Computed values

monoclinic C6H4Br2O (P21/c) by r2SCAN+rVV10 -> volume 13 Å3/atom; vs observed: volume 13.47 Å³/atom (150 K, diffraction)
orthorhombic AlCaSiZn2 (Imm2) by r2SCAN meta-GGA -> volume 18 Å3/atom
orthorhombic calcium chromate(VI) (Cmcm) by r2SCAN meta-GGA -> volume 15 Å3/atom; vs observed: CaCrO4 (I41/amd): volume 13.89 Å³/atom (diffraction)
RbCoCrF6 (C2/m) by r2SCAN+U -> volume 15 Å3/atom
orthorhombic Co3Pt (Pmmm) by r2SCAN meta-GGA -> volume 12 Å3/atom
rhombohedral ordered Cd0.5Zn0.5S (R3m) by r2SCAN meta-GGA -> volume 22 Å3/atom
orthorhombic Au13Cu3 (Amm2) by r2SCAN meta-GGA -> volume 17 Å3/atom
monoclinic CuLiO6Ru2 (Cm) by r2SCAN meta-GGA -> volume 14 Å3/atom
tetragonal BiCaPd14 (P4/mmm) by r2SCAN meta-GGA -> volume 16 Å3/atom
Sr2Pd5Ag5 (Pmmm) by r2SCAN meta-GGA -> volume 20 Å3/atom
tetragonal Er2Ga10Os3 (P4/mbm) by r2SCAN meta-GGA -> volume 16 Å3/atom
Sr4Ag (Pm-3m) by r2SCAN meta-GGA -> volume 50 Å3/atom
hexagonal yttrium monobismuthide (P63/mmc) by r2SCAN+rVV10 -> volume 32 Å3/atom
hexagonal HfV2 (P63/mmc) by r2SCAN meta-GGA -> volume 17 Å3/atom; vs observed: HfV2 (Fd-3m): volume 16.87 Å³/atom (diffraction)
cubic Co2PdSe4 (Fd-3m) by r2SCAN meta-GGA -> volume 18 Å3/atom
Cr2B (C2/m) by r2SCAN meta-GGA -> volume 9 Å3/atom; vs observed: Cr2B (I4/mcm): volume 9.67 Å³/atom (diffraction)
monoclinic CoFe7 (C2/m) by r2SCAN meta-GGA -> volume 12 Å3/atom
monoclinic Au2ClCs6H3 (C2/m) by r2SCAN+rVV10 -> volume 35 Å3/atom
monoclinic Ce2Cs3LaTe6 (C2/m) by r2SCAN+rVV10 -> volume 42 Å3/atom
tetragonal In6LaRh4 (I-42m) by r2SCAN meta-GGA -> volume 22 Å3/atom
tetragonal ordered LaSe0.8S0.2 (I4/mmm) by r2SCAN+rVV10 -> volume 28 Å3/atom
rhombohedral La2NiRu3 (R-3m) by r2SCAN meta-GGA -> volume 18 Å3/atom
orthorhombic Nb4Ta5 (Fmmm) by r2SCAN meta-GGA -> volume 18 Å3/atom
monoclinic BaF6NaPd (C2) by r2SCAN meta-GGA -> volume 17 Å3/atom
hexagonal Cu5Gd (P6/mmm) by r2SCAN meta-GGA -> volume 15 Å3/atom; vs observed: volume 15.02 Å³/atom (diffraction)
VSnSb (Fddd) by r2SCAN meta-GGA -> volume 20 Å3/atom
orthorhombic CaCr2O9P2 (Pnma) by r2SCAN+U -> volume 12 Å3/atom
monoclinic C4H4BrCuO4PS (P21/c) by r2SCAN+rVV10 -> volume 12 Å3/atom; vs observed: volume 12.62 Å³/atom (291 K, diffraction)
La12ZrCo7 (R-3) by r2SCAN meta-GGA -> volume 28 Å3/atom
triclinic Cl8Hg2NaTl (P-1) by r2SCAN+rVV10 -> volume 27 Å3/atom
monoclinic Au3PtSn6 (P21/c) by r2SCAN meta-GGA -> volume 24 Å3/atom
monoclinic Np2Rb3Se6U (C2/m) by r2SCAN+rVV10 -> volume 32 Å3/atom